Calculated properties

We ran PBE+D3 on uranium silicide (USi3) (Pm-3m, No. 221) and found that its cell length a is 3.973 Å. Experiment gives it a = 4.035 Å (Cu3Au type). We ran revPBE+D3 on cubic perovskite BaSnO3 and found that its bulk modulus K is 138 GPa. In the lab, BaSnO3 (Pm-3m) shows a bulk modulus of 145.87 GPa (ceramic, 298 K, 95% dense, derived from measured E and G). When Ag7PbP3S12 (P21/c) (on the r2SCAN structure) is calculated with G₀W₀@r²SCAN, the calculated smallest valence-to-conduction band separation at the same k-point is 2.81 eV. We ran DFT (PBEsol) on lithium zinc germanide (Li2ZnGe) (F-43m, No. 216) and found that its V/N is 14.0 A^3/atom. When it is measured, the volume is 14.28 Å³/atom (diffraction). When the Ce-In compound CeIn3 (Pm-3m, No. 221) is calculated with PET-OMat (a learned potential that was trained on PBE), at its own relaxed structure and not DFT's, the E_f is -0.43 eV/atom. Experiment gives it a formation enthalpy of -47.88 kcal/mol (AuCu3 type, 298 K, DTA). When O'3-NaNiO2 (C2/m, No. 12) is calculated with r²SCAN+U, the elastic stiffness constant C33 is 215 GPa, the elastic stiffness constant C44 is 72.3 GPa and the elastic stiffness constant C66 is 87.4 GPa. We ran vdW-DF2 on cubic NbN and found that its bulk modulus K is 260 GPa. When NbN (Fm-3m) is measured, the bulk modulus is 319 GPa (on a polycrystal). We ran HSE06+D3 on marcasite RuP2 and found that its calculated smallest valence-to-conduction band separation at the same k-point is 1.85 eV. When chromium carbide (Cr23C6) (Fm-3m, No. 225) is calculated with OFR2, the cell length a is 10.467 Å. In the lab, Cr23C6 (Fm-3m) shows a = 10.659 Å (complex fcc). We ran DFT (PBEsol) on europium bismuth tungsten oxide (EuBiW2O9) (Pnma, No. 62) and found that its cell length a is 32.549 Å, its lattice constant b is 5.664 Å and its c-axis length is 3.941 Å. Experiment gives it a = 32.295, b = 5.652, c = 3.985 Å (293 K, diffraction, on the paper's own axes). When Ni3TeO6 (R3) is calculated with r²SCAN0, the Debye temp. is 583 K. When gadolinium boride (GdB6) (Pm-3m, No. 221) is calculated with optB86b-vdW, the Gd spin moment is 6.77 μB. Experimentally, GdB6 (Pm-3m) has an ordered moment of 6.9 μB (for Gd, by neutron diffraction). When L21 Ni2NbSn is calculated with BLYP, the E_f is -0.07 eV/atom. We ran PBE+D3 on cerium cobalt boride (CeCo3B2) (P6/mmm, No. 191) and found that its E_f is -0.53 eV/atom. We ran r²SCAN+D3 on KEuGeS4 (P2_1, No. 4) and found that its total magnetic moment per atom is 0.86 μB/atom. When GdFeO3 (Pnma) is calculated with BEEF-vdW, the cell length a is 5.703 Å, the lattice constant b is 7.764 Å and the c-axis length is 5.404 Å. Experimentally, it has a = 5.596, b = 7.656, c = 5.335 Å (powder XRD, on the paper's own axes).